Computed values

PW91 gives the (100) ordered Ga0.4Al0.6Sb surface (C2) (slab thickness = 4.9 Å) (remark: doubtful: it includes the strain energy of another functional's geometry) a surface formation energy of 0.78 J m⁻².

optB88-vdW gives the (100) B3Ir2 surface (C2/m) (slab thickness = 20.9 Å) (remark: doubtful: it includes the strain energy of another functional's geometry) a surface formation energy of 1.66 J m⁻².

DFT (LDA) predicts that Bi2MnV (P-3m1) has a theoretical E_gap of 0.00 eV.

DFT-PBE predicts that substitutional Cd on the In site (Cd_In) (site 3 of 5) in As4GaIn5P2 (Pm) (1 of 10 replaced) has a theoretical energy gap between occupied and unoccupied states of 0.000 eV.

PBE+D3 predicts that the (100) C3PbSi2 surface (Imm2) (slab thickness = 9.8 Å) has a CBM depth below vacuum of 4.84 eV.

DFT-r2SCAN predicts that Mg2Sb2Sr (P-3m1) has a lattice parameter a of 4.725 Å and a lattice parameter c of 7.867 Å. As measured, Mg2Sb2Sr (P-3m1) has a = 4.7, c = 7.83 Å (diffraction).

PET-OMAD-S (machine-learned potential) predicts that NiAs-type zirconium monotelluride has an atomic volume of 23.3 Å³ per atom. In the lab, it shows a volume of 22.49 Å³/atom (diffraction).

DFT (LDA) gives the (010) TaW surface (Imma) (slab thickness = 6.8 Å) an electron work function of 5.00 eV.

DFT (LDA) gives a 2D slab of Hf2Se6Zr (R-3) (2-layer stack) a theoretical minimum direct band gap of 1.173 eV.

DFT-HSE06 predicts that P substituting for S in Sn2SSe3 (P2/m) (1 in 4) has a theoretical maximum gap around the Fermi energy of 0.362 eV, a theoretical energy gap between occupied and unoccupied states of 0.362 eV, a total magnetization of the cell of 1 μ_B and a maximum local spin moment of 0.302 μ_B.

DFT (LDA) predicts that the (100) surface of YNi2B2C (yttrium nickel borocarbide) (I4/mmm) (slab thickness = 3.5 Å) has a surface formation energy of 2.59 J m⁻².

HSEsol predicts that the (110) zinc-blende cadmium selenide surface (slab thickness = 6.6 Å) has a valence band maximum below the vacuum level of 6.30 eV. In experiments on CdSe (phase not stated), the ionisation energy is 6.62 eV (single crystal, (110) face, 1x1 surface).

r²SCAN+D3(BJ) predicts that substitutional Te on the S site (Te_S) in HfSSe3Sn (P3m1) (1 of 4 replaced) has a lattice parameter a of 3.773 Å, a lattice parameter c of 12.50 Å, a ⟨d_NN⟩ (dopant site, 3-fold coordination) of 2.866 Å and a relative change in volume per atom of 3.425 %.

rSCAN predicts that the (11-20) ordered AlP0.4As0.6 surface (R3m) (slab thickness = 6.0 Å) has a CBM depth below vacuum of 5.15 eV.

HSE03 predicts that SrPbBa2Ti4O12 (I4/mmm) (remark: doubtful: it includes the strain energy of another functional's geometry) has a mixing energy relative to SrBaTi2O6 and PbBaTi2O6 in the P4/mmm structure of -0.069 meV per atom.

DFT-PBE predicts that a neutral vacant Cl site (Va_Cl) (2-fold site) in ZrCl4 (zirconium(IV) chloride) (P2/c) (in the zirconium-rich limit, using a cell of 30 atoms) (remark: doubtful: it includes the strain energy of another functional's geometry) has a defect formation energy of 1.15 eV.

DFT (LDA) gives a 2D slab of BiSbSe2Te (P2/m) (1-layer) an enthalpy of formation of -0.15 eV/atom.

HSEsol predicts that the (10-10) wurtzite silicon carbide surface (d_slab = 8.0 Å, hydrogen termination) has a CBM depth below vacuum of 1.73 eV.

DFT (LDA) gives a 2D slab of Bi2GeTe4 (R-3m) (1-layer) a CBM depth below vacuum of 4.49 eV.

DFT-PBE gives the (11-20) BaHfO2 surface (R3m) (slab thickness = 5.5 Å) a CBM depth below vacuum of 2.18 eV.

HSEsol predicts that a sheet of CrCl3 has a magnetization M of 0.75 μ_B/atom.

DFT-PBE predicts that a (10-10)-oriented film of Co (cobalt) (~11 Å thick) has a density of states within about 0.2 eV of the Fermi energy of 0.952 states/eV per atom, a spin polarization P close to the Fermi level of -68.96 % and a maximum local spin moment of 1.803 μ_B.

PBE+D3(BJ) predicts that the (010) AgCuS2 surface (P21/c) (slab thickness = 4.8 Å) has a density of states within about 0.2 eV of the Fermi energy of 0.712 states/eV per atom.

DFT-PBEsol gives Na2NbO6Ta (R3) an atomic volume of 11.9 Å³ per atom.